Calculated properties

crystal & symmetry & case & theory & remark & result & lab value \\
\hline
P & - & 2D sheet & EV93 & - & calculated widest gap near the Fermi level 1.060 eV; calculated gap between filled and empty levels 1.060 eV & - \\
orthorhombic InO$_{4}$V & Cmcm & Pd$_\text{V}$, 1 in 6 & DFT (r2SCAN) & doubtful & calculated widest gap near the Fermi level 1.081 eV & - \\
rhombohedral F$_{6}$Li$_{2}$MgMn & R3 & v$_\text{Mg}^{0}$, 40-atom cell & r2SCAN+rVV10 & - & calculated widest gap near the Fermi level 2.432 eV; calculated gap between filled and empty levels 0.000 eV & - \\
CuSiO3 & Pmma & P substituting for Si, 12.5% P & r2SCAN+D3(BJ) & not the ground state & calculated widest gap near the Fermi level 1.359 eV; calculated gap between filled and empty levels 0.000 eV & undoped CuSiO3 (dehydrated dioptase, R-3): band gap = 3.52 eV (powder, 300 K, UV-VIS reflectance) \\
tetragonal F$_{3}$Li$_{2}$Rb & I4/mmm & v$_\text{F}^{0}$ (4-fold site), 30-atom cell & DFT (r2SCAN) & - & calculated widest gap near the Fermi level 5.886 eV; calculated gap between filled and empty levels 1.282 eV & - \\
KCdCl3 & Imma & - & MS0 & - & calculated widest gap near the Fermi level 2.954 eV; calculated gap between filled and empty levels 2.954 eV & - \\
zinc blende CdTe & - & - & hybrid DFT (HSE06) & - & calculated widest gap near the Fermi level 1.529 eV; calculated gap between filled and empty levels 1.529 eV & band gap = 1.5 eV (sphalerite, at Γ) \\
monoclinic ordered Ge$_{0.4375}$Si$_{0.5625}$ & Cm & Al$_\text{Si}$ (site 9 of 9), 1 in 27 & DFT (r2SCAN) & - & calculated widest gap near the Fermi level 0.681 eV; calculated gap between filled and empty levels 0.000 eV & - \\
tetragonal Al$_{2}$CoS$_{4}$ & I4$_{1}$/amd & P$_\text{S}$, 1 in 16 & CAM-B3LYP & not the ground state; doubtful: the moment doesn't fit the electron count, so bands are partly filled on this k-mesh & calculated widest gap near the Fermi level 1.444 eV; calculated gap between filled and empty levels 0.000 eV; net spin moment of the cell 11.5 μB; largest spin moment on one atom 2.558 μB & - \\
Ca2Cr2O5 & Cm & Mg substituting for Cr (4-fold site), 1 in 8 & HISS & not the ground state & calculated widest gap near the Fermi level 3.302 eV; calculated gap between filled and empty levels 3.302 eV; net spin moment of the cell 20 μB; largest spin moment on one atom 2.575 μB & - \\
Cd5STe4 & Cm & Se substituting for Te (site 4 of 4), 1 in 12 & evGW0@r2SCAN & - & calculated widest gap near the Fermi level 1.344 eV; calculated gap between filled and empty levels 1.344 eV & - \\
Hf2Sn2S7Se & P3m1 & neutral Hf vacancy (site 1 of 2), 36-atom cell & r2SCAN+D3(BJ) & - & calculated widest gap near the Fermi level 1.048 eV; calculated gap between filled and empty levels 1.048 eV & - \\
orthorhombic ordered Sn$_{0.75}$Si$_{0.25}$O$_{2}$ & Immm & O$_\text{i}^{0}$, 36-atom cell & DFT (PBEsol) & - & calculated widest gap near the Fermi level 1.516 eV; calculated gap between filled and empty levels 1.516 eV & - \\
monoclinic Cr$_{3}$NaO$_{8}$ & C2/m & - & HISS & - & calculated widest gap near the Fermi level 3.897 eV; calculated gap between filled and empty levels 3.897 eV; largest spin moment on one atom 2.569 μB & - \\
tetragonal O$_{4}$SiZr & I4$_{1}$/amd & As$_\text{Si}$, 1 in 6 & DFT (r2SCAN) & - & calculated widest gap near the Fermi level 2.970 eV; calculated gap between filled and empty levels 0.102 eV & undoped O4SiZr (body-centred tetragonal, I41/amd): band gap = 6.5 eV (approximate experimental value) \\
tetragonal S$_{2}$Se$_{3}$TeZn$_{6}$ & P$\bar{4}$m2 & v$_\text{Se}^{0}$ (site 2 of 2), 24-atom cell & MS-B86bl & - & calculated widest gap near the Fermi level 1.427 eV; calculated gap between filled and empty levels 1.427 eV & - \\